Q: What does DFT-r2SCAN give for cadmium silver rhodium hydride (CdAgRhH$_6$) in #216?
A: The electron effective mass is 0.60 m₀.

Task: estimate the DFT-PBEsol result for indium gallium aluminum nitride (InGaAlN$_3$) in #156 (remark: without LO-TO splitting).
Answer: highest Γ-point phonon frequency 741 1/cm

Q: What does PBEsol+SOC give for WMoIrNi intermetallic in #47?
A: The D(E) averaged from about 0.2 eV below to about 0.2 eV above E$_F$ is 0.667 states/eV per atom.

Q: What does DFT-r2SCAN give for cesium thallium chloride (Cs$_2$TlCl$_3$) in #71 (biaxially strained by -0.75% in the (001) plane)?
A: The minimum optical phonon frequency ω$_{min}$ at the Γ point (imaginary modes negative) is -44.30 1/cm.

Task: estimate the DFT-r2SCAN result for Hf$_2$NbRh$_6$Zn$_3$ intermetallic in #71 (uniaxial strain ∥ [010]: -1.5%).
Answer: maximum first-shell bond length around rhodium 3.172 angstrom and avg. transverse strain ε$_T$ 0.630 %

Q: What does DFT-r2SCAN give for Mo$_3$Ag intermetallic in #10?
A: The minimum optical phonon frequency ω$_{min}$ at the Γ point (imaginary modes negative) is 52.44 1/cm.

Task: estimate the DFT-r2SCAN result for titanium tungsten niobium carbide (TiW$_2$NbC$_2$) in #6.
Answer: D(E) averaged from about 0.2 eV below to about 0.2 eV above E$_F$ 0.363 states/eV per atom, orientationally averaged unscreened plasma frequency 4.095 eV and ρ × λ (directional average) 14.73 10⁻¹⁶ Ω m²

Task: estimate the DFT-r2SCAN result for scandium iridium gold boride (ScIr$_2$AuB$_2$) in #65.
Answer: D(E) averaged from about 0.2 eV below to about 0.2 eV above E$_F$ 0.371 states/eV per atom

Q: What does r²SCAN+rVV10 give for Ni$_2$O$_4$Si spinel (biaxially strained by -0.8% in the (110) plane)?
A: The largest on-site spin moment is 1.680 μB, the E(ε) − E(0) is 1.471 meV/atom and the average in-plane normal stress (+ tensile, − compressive) is -3.215 GPa.
In the lab, unstrained Ni2O4Si (Pnma) shows an ordered moment of 2.03 μB (for Ni, 2 K, neutron powder diffraction).

Task: estimate the DFT-r2SCAN result for TlK4CuO2S in P4/mmm.
Answer: electron effective mass 0.50 m₀

Task: estimate the vdW-DF2 result for In2CdF4 in I4/mmm.
Answer: single-crystal elastic constant C33 15.58 GPa, single-crystal elastic constant C44 10.81 GPa and ν (Hill average) 0.240

Q: What does HSE06+D3(BJ) give for Cl$_2$F$_2$La$_2$Se in #166 (uniaxial strain ∥ [1$\bar{1}$00]: -2.4%)?
A: The minimum optical phonon frequency ω$_{min}$ at the Γ point (imaginary modes negative) is 58.52 1/cm.